Formula; Symmetry; Case; Method; Remark; Result; expt.
Cr2AlC MAX phase; P63/mmc; at 3 GPa; GGA-PBE; -; DOS within ~0.2 eV of EF 0.838 states/eV per atom; -
In2AlBi3; #156; -; GGA-PBE; doubtful; DOS within ~0.2 eV of EF 0.065 states/eV per atom; -
La2PbSiO6; #87; -; GGA-PBE; -; formation enthalpy -2.56 eV atom⁻¹; -
CoIr2; #164; -; GGA-PBEsol; -; cell volume per atom 13.0 Å^3/atom; -
CoAl3; #123; (001) in-plane biaxial strain of +0.8%; GGA-PBEsol; -; "DOS within ~0.2 eV of EF 0.479 states/eV per atom; average Fermi velocity 5.484 10⁵ m/s; E_strain 1.267 meV/atom; half-trace of the in-plane stress tensor (compression negative) 1.701 GPa"; -
HfTi3Si4; #6; -; MS2; doubtful: it includes the strain energy of another functional's geometry; formation enthalpy -0.69 eV atom⁻¹; -
BaCa2PbSe; #123; -; GGA-PBEsol; -; theoretical E_gap 0.00 eV; -
NbP; #109; (001) in-plane biaxial strain of -1%; GGA-PBEsol; -; cell volume per atom 15.4 Å^3/atom; -
Cd2WMoO8; #3; +1.2% uniaxial strain parallel to [001]; GGA-PBE; doubtful; hole eff. mass (directional harmonic avg.) 1.897 mₑ; -
beta-Hg2MoO4; P21/c; +1.6% uniaxial strain along [001]; DFT-LDA; -; hole eff. mass (directional harmonic avg.) 0.780 mₑ; -
rutile SnO2; -; -; GGA-PBEsol; -; "elastic constant C44 89.10 GPa; Hill-averaged Poisson ratio 0.300"; C44 103.1 GPa (single crystal, 300 K), Poisson's ratio 0.291 (polycrystal, 293 K)
SrCaHf2O6; #38; -; GGA-PBE; -; hole eff. mass (directional harmonic avg.) 0.952 mₑ; -